Calculated properties

At the r²SCAN level, cubic NiBe4Zn (F-43m) shows a formation energy of -0.23 eV/atom.
According to r²SCAN, the (111) surface of cubic CoNi (Fd-3m) has a surface energy of 2.22 J/m2.
At the r²SCAN level, the (11-22) surface of trigonal BaMgO2 (P3121) shows a surface energy of 1.07 J/m2.
At the r2SCAN+rVV10 level, the (0001) surface of rhombohedral Sb2Se3 shows an ionization potential of 5.42 eV. Experimentally, Sb2Se3 (orthorhombic, Pbnm setting, Pnma) has an ionisation energy of 5.13 eV ((100) face, XPS valence band edge and secondary electron cut-off).
At the derived from the RPA on the spins' coupling (on r2SCAN+U's orbitals) level, monoclinic Ni2Mn3O8 (C2/m) shows a lead of the best antiparallel order over parallel spins by the RPA of 70 meV per magnetic atom.
At the r²SCAN level, Li4SrP3 (I4/mmm) shows a magnetic moment of 0.00 μB/atom.
According to HSE06, Na2Ti3O7-type Li2Ti3O7 has a calculated band gap of 4.82 eV.
According to PBEsol+DMFT at 600 K with a fixed double counting, Fe13Rh3 (P4/mmm) has a magnetic ions' share of the states at the poorer edge of the gap by DMFT, taken as 0 if there is no gap or a wide band sets it of 0.00 %.